| Compound | Symmetry | Case | Method | Remark | Result | experiment |
|---|---|---|---|---|---|---|
| Ca3 Pt4 Zn7 | P-1 | cadmium incorporated on the zinc sublattice (next to 3 Pt and 5 Zn), 1-in-14 replacement | r2SCAN meta-GGA | - | substitution energy 0.29 eV | - |
| Ag2 In3 La3 Rh1 | P31m | neutral silver monovacancy, calculated in a cell of 27 atoms | optB88-vdW | - | density of states within about 0.4 eV of the Fermi level 0.926 states/eV per atom | - |
| black P | - | - | DFT-LDA | - | volume 17.7 Å³/atom | volume 19.03 Å³/atom (293 K, diffraction) |
| C7 Hf5 Nb1 Ti1 | Cm | - | HSE06 hybrid DFT | - | density of states within about 0.4 eV of the Fermi level 0.150 states/eV per atom | - |
| Ge2 Mg1 Ru2 | I4/mmm | silver incorporated on the ruthenium sublattice, 1-in-10 replacement | r2SCAN+rVV10 | doubtful: it includes the strain energy of another functional's geometry | substitution energy 1.04 eV | - |
| Mg2Rh3In | P4/mmm | Sn substituting for In, 1 in 4 | HSE06 hybrid DFT | - | density of states within about 0.4 eV of the Fermi level 0.304 states/eV per atom | - |
| CaAu2Al | P63/mmc | - | r2SCAN meta-GGA | - | lattice constant a 4.454 Å; lattice constant c 9.730 Å | - |
| Rh3Ni7 | C2/m | (100) surface, 12.7 Å film | r2SCAN meta-GGA | doubtful | work function 4.40 eV | - |
| In1 La1 O1 | P4/nmm | - | DFT (PBEsol) | - | calculated band gap 0.00 eV | - |
| K2InBiCl6 | R3 | neutral K interstitial, 30-atom cell | r2SCAN meta-GGA | - | net spin moment of the cell 1 μB; largest spin moment on one atom 0.420 μB | - |
| Sb2 Se2 Te1 | R3m | phosphorus incorporated on the antimony sublattice (next to 3 Se and 3 Te), 1-in-14 replacement | rVV10 | - | substitution energy 0.79 eV | - |
| Co1 Fe3 | P4/nmm | - | DFT (PBEsol) | - | transverse speed of sound in a polycrystal 3.413 km/s; elastic Debye temperature 509.2 K | - |
| Lu1 Ni1 | - | (010) film, thickness ≈ 8 Å, Sc substituted for the outermost Lu | DFT (PBEsol) | - | mean distance to the nearest neighbour 2.494 Å; height between the outermost atoms 5.700 Å; distance from a replaced site to the nearest atom of the rest of the film 2.568 Å | - |
| (100)-oriented As1 Sb1 Sr3 surface | Pmmn | 4.7 Å thin film | DFT-LDA | - | ionization potential 2.43 eV | - |
| Au3 Cu2 Zn3 | P-62m | - | PET-OMat-S (machine-learned potential) | - | elastic constant C44 38.85 GPa; Poisson's ratio (Hill average) 0.360; longitudinal speed of sound in a polycrystal 3.612 km/s; transverse speed of sound in a polycrystal 1.690 km/s; elastic Debye temperature 225.4 K | - |
| Co2Pt2PdNi | P4mm | Ru substituting for Co (next to 4 Co and 8 Pt), 25% Ru | LDA (VWN) | - | density of states within about 0.4 eV of the Fermi level 1.368 states/eV per atom; spin polarisation near the Fermi level -33.32 %; net spin moment of the cell 7.724 μB; largest spin moment on one atom 1.827 μB | - |
| (10-10)-oriented Au2 Mg4 Ni1 surface | R-3m | 3.9 Å thin film | r2SCAN+rVV10 | - | work function 3.57 eV | - |
| (010)-oriented Al1 Ga2 Ru3 surface | Cmmm | 6.3 Å thin film | TM | doubtful: it includes the strain energy of another functional's geometry | surface energy 2.25 J/m2 | - |
| CaLa2Cu2Al7 | C2/m | neutral Cu-on-La antisite, 36-atom cell | AM05 | - | density of states within about 0.4 eV of the Fermi level 0.423 states/eV per atom | - |
| Hg2NBr | P63/mmc | Te substituting for Br (6-fold site), 1 in 8 | MS-PBEl | - | net spin moment of the cell 1 μB; largest spin moment on one atom 0.380 μB | - |
| (11-20)-oriented Cu1 Ge1 P1 Se1 surface | R3m | 9.6 Å thin film | DFT-LDA | - | electron affinity 4.91 eV | - |
| (10-10)-oriented Cd1 Se4 Sn3 surface | R-3m | 4.8 Å thin film | r2SCAN meta-GGA | - | surface energy 0.22 J/m2 | - |
| Al5As3Sb2 | Cm | Bi substituting for Sb (site 1 of 2), 1 in 6 | PET-MAD-S 1.6 (machine-learned potential) | - | substitution energy 0.63 eV | - |
| (001)-oriented Au1 Ni1 surface | P4/nmm | 6.9 Å thin film | PBEsol+SOC | - | work function 5.16 eV | - |
| Ir1 Pt2 Rh1 | F222 | - | DFT (PBEsol) | - | bulk modulus 316 GPa | - |
| (100)-oriented Ag1 Mo6 surface | Fmmm | 7.8 Å thin film | HSE06 hybrid DFT | - | calculated band gap 0.00 eV | - |
| Cl12 Co1 Sc7 | R-3 | neutral chlorine self-interstitial, 40-site supercell, all Δμ = 0 relative to the elemental phases | GAM | doubtful: it includes the strain energy of another functional's geometry | formation energy -0.61 eV | - |
| (100)-oriented Ag2 S3 surface | Fdd2 | 9.0 Å thin film | r2SCAN+D4 | - | surface energy 0.50 J/m2 | - |
| Ga1 Ni4 Zr1 | F-43m | cadmium incorporated on the gallium sublattice, 1-in-4 replacement | MS0 | - | density of states within about 0.4 eV of the Fermi level 0.727 states/eV per atom | - |
| Br1 Cl1 In2 O8 Sb4 | I4/mmm | - | r2SCAN meta-GGA | doubtful: the cell and its end members may not have kept one structure | energy of mixing from InSb2O4Br and InSb2O4Cl in the P4/mmm structure 1.805 meV/atom | - |
| (010)-oriented Al2 C1 Fe2 La2 surface | C2/m | 8.4 Å thin film | BEEF-vdW | - | density of states within about 0.2 eV of the Fermi level 0.978 states/eV per atom | - |
| Pb1 Te1 | P63/mmc | - | DFT (PBEsol) | - | elastic constant C44 39.03 GPa; Poisson's ratio (Hill average) 0.298; longitudinal speed of sound in a polycrystal 2.907 km/s; transverse speed of sound in a polycrystal 1.558 km/s; elastic Debye temperature 160.4 K | Pb1 Te1 (Fm-3m): Poisson's ratio 0.28 (300 K, from measured sound speeds, ultrasonic pulse-echo), Debye temperature 136 K (from elastic constants, ultrasonic wave velocity); Pb1 Te1 (NaCl type, Fm-3m): longitudinal speed of sound 2900 m/s; Pb1 Te1 (rock-salt, Fm-3m): transverse speed of sound 1610 m/s (ultrasonic) |